DFT-PBEsol run on SSe4Sn2Te3Ti2 (P1), strained +2.4% in shear between [010] and [001] (remark: doubtful: the gap is so narrow that the bands may be crossed or inverted) finished: theoretical smallest direct gap = 0.419 eV
DFT-HSE06 run on cubic BaSi2, +2.4% biaxial strain parallel to (001), zero out-of-plane strain finished: theoretical smallest direct gap = 0.388 eV, energy relative to the unstrained cell = 11.29 meV/atom, mean in-plane stress, positive in tension = 2.890 GPa; vs experiment: BaSi2 (Pnma): smallest direct gap = 1.39 eV (film, 500 nm, 295 K, direct absorption edge from photocurrent spectrum)
DFT-PBEsol run on CaSc2Se4 (I422), in the unit cell of CaAl2Se4 finished: theoretical smallest direct gap = 0.738 eV
DD-RSH-CAM+SOC run on SeTe3Zn4 (Pmm2) finished: theoretical smallest direct gap = 2.123 eV
rVV10 run on Ga6In2SSe7 (P3m1), +1% biaxial strain parallel to (0001) (remark: doubtful: the gap is so narrow that the bands may be crossed or inverted) finished: theoretical smallest direct gap = 0.080 eV
DFT-HSE06 run on cubic GaSb, +0.8% biaxial strain parallel to (111) finished: theoretical smallest direct gap = 0.661 eV; vs experiment: unstrained GaSb (F-43m): band gap = 0.73 eV (298 K)
GW (G₀W₀@r2SCAN) run on Na2YBiTe4 (P2/m) finished: theoretical smallest direct gap = 2.334 eV
DFT-HSE06 run on Mg2Cd2HgTe5 (R3m) finished: theoretical smallest direct gap = 1.290 eV
RS-DDH run on F6KNb (Fm-3m) finished: theoretical smallest direct gap = 11.69 eV
GW (G₀W₀@r2SCAN) run on Al6GaInN8 (P3m1) finished: theoretical smallest direct gap = 2.581 eV
B1WC run on Ba3Bi2O5Se (P4/mmm) finished: theoretical smallest direct gap = 1.066 eV
DFT-HSE06 run on CaMg2As2 (P-3m1), on the lattice of CaMg2P2 finished: theoretical smallest direct gap = 2.891 eV